First-principles data

r²SCAN+D3(BJ)-ATM gives SnPt2S3Se3 [P3m1, no. 156] (-2.4% biaxial strain parallel to (0001), zero out-of-plane strain) a theoretical E_gap of 0.86 eV.

HSE06 gives BaAu2Si [P63/mmc, no. 194] a theoretical E_gap of 0.00 eV.

r2SCAN predicts that Cu2HfSSe2 [C2/m] has an absorption edge at α = 10 μm⁻¹ of 1.934 eV, a reflectivity at 589 nm of 34.47 %, a refractive index n (λ = 589 nm) of 3.720, an Im(ñ) at 589 nm of 0.655, a refractive index n (λ = 193 nm) of 2.136 and an Im(ñ) at 193 nm of 1.620.

r²SCAN+rVV10 predicts that Ge2H12B2N2 [P21/c, no. 14] (pressure: 1 GPa) has an average volume per atom of 8.7 Å^3/atom.

r²SCAN+D3(BJ) predicts that Mo2VReS8 [Imm2, no. 44] (+1.2% (010) biaxial strain) has an electron effective mass m* of 0.75 m_0.

r2SCAN predicts that HfSi4C5 [R3m] has an electron effective mass m* of 0.49 m_0.

MACE-MPA-0 (machine-learned potential) gives Nb3MoRu2 [P4/mmm, no. 123] a C44 of 58.42 GPa, a Hill-averaged Poisson ratio of 0.367, a speed of sound (longitudinal, polycrystalline) of 5.697 km s⁻¹, a S-wave velocity of the polycrystalline material of 2.614 km s⁻¹ and a θD from the mean sound velocity of 345.0 K.

PBEsol gives La4ZnCd2HgSi4 [C2, no. 5] (pressure: 3 GPa) an average volume per atom of 22.8 Å^3/atom.

PBEsol gives Ca2IrAlO6 [C2/m] a N(E) within ~0.2 eV of EF of 0.577 states/eV per atom, a spin polarisation near the Fermi level of -8.32 % and a maximum atom-resolved spin moment of 0.408 Bohr magnetons.

HSE06@PBE gives In4GaAlN6 [P3, no. 143] (shear strain of +3% between the [11-20] and [1-100] directions) a theoretical E_gap of 1.35 eV.

MS-PBEl gives TaPd [P4/nmm] (+1% uniaxial strain along [100]) an average volume per atom of 16.3 Å^3/atom.

LDA predicts that Zr5FeZn4 [P4/mmm, no. 123] (remark: without LO-TO splitting) has a highest-frequency Γ mode without LO–TO splitting of 233 cm-1.

r2SCAN predicts that Sc3AsS3 [Cm, no. 8] has an average volume per atom of 28.9 Å^3/atom.

PET-OMAD-S (machine-learned potential) gives MgYAu2 [P4/mmm, no. 123] (remark: without LO-TO splitting) a highest-frequency Γ mode without LO–TO splitting of 240 cm-1.

GW (G₀W₀@PBE) predicts that C14H8Se2 [P21/c] (at 1.5 GPa) has a theoretical direct gap Eg,dir of 3.937 eV.

HSE06 predicts that pyrite-type SiN2 (+1.2% (001) biaxial strain) (remark: doubtful) has a hole conductivity effective mass (directional harmonic mean) of 0.663 m_0.

PBEsol predicts that Cs2LuScTe4 [R-3m, no. 166] has a bulk elastic modulus of 31 GPa.

ωB97X gives BaBi2In2O7 [R32, no. 155] a theoretical direct gap Eg,dir of 8.999 eV.

vdW-DF predicts that SrSnSb2O8 [C2/m, no. 12] (remark: doubtful: it includes the strain energy of another functional's geometry) has a formation energy of -1.51 eV atom⁻¹.

HSE06 predicts that Fe2Co7Ni3 [Cm, no. 8] has a theoretical E_gap of 0.00 eV.

r²SCAN+rVV10 predicts that VCo4Ga3 [Cmcm] (remark: doubtful: it includes the strain energy of another functional's geometry) has a formation energy of -0.25 eV atom⁻¹.

HSE12s predicts that Mg4BC [P-3m1] (P-3m1 order with 0% unlike pairs) has a theoretical E_gap of 0.00 eV.

HSE06 gives YPd4Cu2Si [R-3m, no. 166] (-0.75% (0001) biaxial strain) a N(E) within ~0.2 eV of EF of 0.362 states/eV per atom, a total energy per atom referenced to zero strain of 1.108 meV per atom and a half-trace of the in-plane stress tensor (compression negative) of -1.676 GPa.

PBEsol gives CoAuAgSn2 [P3m1, no. 156] (spin polarization neglected) a length of lattice vector a of 4.354 Å, a c lattice constant of 5.663 Å, a calculated density of 10.74 g/cm^3 and a ⟨dNN⟩ of 2.667 Å.

SevenNet-0 (machine-learned potential) gives IrPt2AgO6 [R3, no. 146] a bulk elastic modulus of 124 GPa.

PET-OMat-S (machine-learned potential) predicts that SnSi2 [Fm-3m, no. 225] has a formation energy of 0.74 eV atom⁻¹.

r²SCAN+D3(BJ) gives Pt3SeS5 [R3, no. 146] a length of lattice vector a of 6.199 Å, a c lattice constant of 15.39 Å, a calculated density of 8.023 g/cm^3 and a ⟨dNN⟩ of 2.399 Å.

r2SCAN gives La2Cu2O5 [Pbam, no. 55] (+1.2% (001) biaxial strain) an average volume per atom of 12.6 Å^3/atom. When unstrained La2Cu2O5 (Pbam) is measured, the volume is 12.53 Å³/atom (diffraction).

PBEsol predicts that Ni4CuAgIn6 [P2/m, no. 10] (+0.8% uniaxial deformation along [100]) has an average volume per atom of 17.9 Å^3/atom.

PBEsol+DMFT gives RuCo5Cu2 [Immm, no. 71] a largest screened d-shell local moment in the paramagnetic phase of 0.967 Bohr magnetons, a highest instantaneous on-site magnetic moment of the d electrons of 1.670 Bohr magnetons and an effective mass enhancement of 2.517.

HSE06 predicts that CeZrSbO6 [P312, no. 149] has a maximum atom-resolved spin moment of 0.980 Bohr magnetons.

r²SCAN+D3(BJ) gives MnCoO4 [P21, no. 4] a total magnetic moment per atom of 0.67 Bohr magnetons per atom.